| compound | symmetry | case | measured | functional | remark | result |
|---|---|---|---|---|---|---|
| ordered Mg0.375Cd0.375Zn0.25S | C2/m | P = 4.5 GPa | - | GGA-PBE | doubtful | electron effective mass 0.27 electron masses |
| Hf2TiTaO8 | P2 | at the lattice parameters of Hf2TiVO8 | - | GGA-PBEsol | doubtful | density of states within about 0.4 eV of the Fermi level 0.310 states/eV per atom; spin polarisation near the Fermi level 62.77 % |
| TiNbO4 | P21 | - | - | SevenNet-0 (machine-learned potential) | - | formation energy -2.64 eV per atom |
| ordered MoSe0.25Te1.75 | P3m1 | - | - | r²SCAN | - | hole mass (harmonic mean over directions) 1.473 m_e |
| ferroelectric LiNbO3 | R3c | -0.75% biaxial strain in the (0001) plane | unstrained LiNbO3 (R3c): volume = 10.61 Å³/atom (293 K, diffraction) | GGA-PBE | - | volume 10.8 Å³ per atom |
| ScPb2NbO6 | Pmm2 | +1.5% axial strain in the [010] direction | - | MACE-MPA-0+D3(BJ) (machine-learned potential) | - | energy relative to the unstrained cell 1.631 meV/atom; uniaxial stress, positive in tension 2.475 GPa |
| Ge3CoAs3 | P21 | - | - | GGA-PBE | - | lattice constant a 6.361 Å; lattice constant b 6.114 Å; lattice constant c 13.71 Å; β of the conventional cell 90.10 ° |
| HfVSe4 | P-3m1 | -1% biaxial strain in the (0001) plane | - | GGA-PBE | - | density of states within about 0.4 eV of the Fermi level 0.442 states/eV per atom; spin polarisation near the Fermi level 58.81 %; largest spin moment on one atom 1.520 μB |
| Ag3Fe3MnO8 | R-3m | - | - | PBE+U | - | magnetic moment 0.80 μB per atom |
| Pt2AgZn | Pmmm | - | - | r²SCAN | - | formation energy -0.29 eV per atom |
| CuO | Fm-3m | - | CuO (C2/c): volume = 10.13 Å³/atom (diffraction) | r²SCAN | - | volume 9.2 Å³ per atom |
| GeS | F-43m | - | GeS (Pnma): volume = 20.48 Å³/atom (diffraction) | LDA | - | volume 25.9 Å³ per atom |
| rock-salt KCl | Fm-3m | -2.4% biaxial strain in the (001) plane | unstrained KCl (Fm-3m): band gap = 8.5 eV | GW (G₀W₀@PBE) | - | calculated smallest direct gap 7.965 eV |
| WAlN2 | P3m1 | - | - | PET-OMAD-S (machine-learned potential) | - | formation energy -0.77 eV per atom |
| CsCl-type AgZn | - | - | - | r2SCAN+D3(BJ) | - | density of states within about 0.2 eV of the Fermi level 0.240 states/eV per atom; mean Fermi velocity 14.56 10⁵ m/s |
| geikielite (MgTiO3) | R-3 | - | band gap = 3.7 eV (geikielite) | PBE0 | - | calculated band gap 6.01 eV |